HSEsol predicts that the (10-10) Hf3RhPd2Al3 surface (space group No. 189) (6.2 Å film) has a calculated bandgap of 0.00 eV. vdW-DF gives a neutral iridium vacancy defect (Vac_{Ir}) in Ca2IrB (space group No. 160) (28-atom cell, from the pure elements) (remark: doubtful: it includes the strain energy of another functional's geometry) a formation enthalpy of 2.69 eV. DFT-HSE06 gives the (100) Zr8Au surface (space group No. 139) (4.8 Å film) a work function Φ of 3.33 eV. DFT-PBEsol predicts that silicon incorporated on the gallium sublattice (Si_{Ga}) in MnPdNiGa (space group No. 119) (20% Si) has a N(E) within ~0.4 eV of EF of 0.519 states/eV per atom, a spin polarization near EF of -19.82 %, a total spin moment per cell of 20.56 μ_B and a maximum site-projected spin moment of 3.527 μ_B. DFT-r2SCAN gives tin incorporated on the magnesium sublattice (Sn_{Mg}) in Mg2In9Ga (space group No. 123) (1 in 4) a substitutional energy of 0.55 eV. rVV10 predicts that a sheet of GeBiGaTe4 (space group C2/m) (1 layer) has a ΔHf of -0.07 eV per atom. DFT-PBEsol gives neutral interstitial silicon (Si_{i}) in MoSiC2 (space group No. 160) (28-atom cell, from the pure elements) a formation enthalpy of 0.52 eV. DFT (LDA) gives a (010) film of Ti3Ir2NiIn2Al (about 13 Å thick (on the ordered crystal's own axes), with Pb for the outermost In) a work function Φ of 4.11 eV. WC gives β-cristobalite SiO2 (space group No. 122) a ΔHf of -2.71 eV per atom. In the lab, SiO2 (α quartz, P3121) shows a formation enthalpy of -911 kJ/mol (298.15 K). DFT-HSE06 predicts that the (10-10) surface of Sr2Mg6Sn3 (space group P-62m) (7.5 Å film) has a calculated bandgap of 0.00 eV. DFT-PBEsol predicts that silver incorporated on the cadmium sublattice (Ag_{Cd}) (site 2 of 2) in CdZn2S3 (space group No. 8) (1 in 6) (remark: doubtful) has a total spin moment per cell of 0.082 μ_B and a maximum site-projected spin moment of 0.015 μ_B. DFT-PBEsol gives Sc4Ga2AlBN8 (space group P1) a ΔHf of -1.19 eV per atom. HISS+SOC gives the (001) TaNi surface (space group No. 129) (17.3 Å film) (remark: doubtful: it includes the strain energy of another functional's geometry) an E_surf of 3.91 J/m². r2SCAN+rVV10 predicts that gold incorporated on the platinum sublattice (Au_{Pt}) in MnPt2Ag (space group No. 10) (1 in 16) has a N(E) within ~0.4 eV of EF of 0.460 states/eV per atom, a total spin moment per cell of 0.000 μ_B and a maximum site-projected spin moment of 4.104 μ_B. MACE-MPA-0 (machine-learned potential) gives the (100) In4AlN5 surface (space group No. 119) (3.4 Å film) (remark: doubtful: the cells may differ in a second way, such as a distortion that only some of them made, so their differences needn't come from the stated change) an E_surf of 0.79 J/m². DFT-PBEsol gives the (110) MgAg2TeSe4 surface (space group No. 74) (11.1 Å film) a mean distance to the closest neighbouring atom of 2.680 Å, a slab thickness d between the centres of the outermost atoms of 8.856 Å and a minimum distance between any two atoms of 2.604 Å. DFT-r2SCAN gives a neutral carbon vacancy defect (Vac_{C}) (next to 6 Ta) in Ta2NbCN2 (space group No. 8) (36-atom cell) a mean radial displacement of the defect's first coordination shell (positive outward) of 0.035 Å and a maximum displacement of a host atom from its unrelaxed position of 0.047 Å. r2SCAN+D3(BJ)-ATM predicts that zirconium incorporated on the tantalum sublattice (Zr_{Ta}) in Ca2LaTaO6 (space group No. 148) (1 in 7) has a total spin moment per cell of 1 μ_B and a maximum site-projected spin moment of 0.093 μ_B. DFT-HSE06 gives mercury incorporated on the thallium sublattice (Hg_{Tl}) (site 1 of 2) in ScTl2SbTe4 (space group No. 10) (1 in 8) a calculated largest energy gap near the Fermi level of 0.435 eV and a calculated energy gap between occupied and unoccupied states of 0.000 eV. r2SCAN+rVV10 predicts that silicon incorporated on the molybdenum sublattice (Si_{Mo}) in wolframite-type NiMoO4 (space group No. 13) (1 in 4) (remark: not the ground state) has a calculated largest energy gap near the Fermi level of 0.514 eV and a calculated energy gap between occupied and unoccupied states of 0.000 eV. In experiments on undoped NiMoO4 (P2/c), the band gap is 1.7 eV (polycrystal, 295 K, optical reflectance edge). DFT-PBEsol predicts that neutral indium on the aluminum site (In_{Al}) (site 1 of 3) in InGaAl3N5 (space group No. 44) (50-atom cell, from the pure elements) has a formation enthalpy of 3.16 eV. r2SCAN+SOC predicts that HfNb2Si2 (space group P4/mbm) has a N(E) within ~0.2 eV of EF of 0.198 states/eV per atom. WC gives Ni2GeO4 (space group No. 227) a calculated largest energy gap near the Fermi level of 0.756 eV and a calculated energy gap between occupied and unoccupied states of 0.756 eV. HISS gives the (100) Sr2MgIn2 surface (space group No. 127) (11.9 Å film) a N(E) within ~0.2 eV of EF of 0.499 states/eV per atom.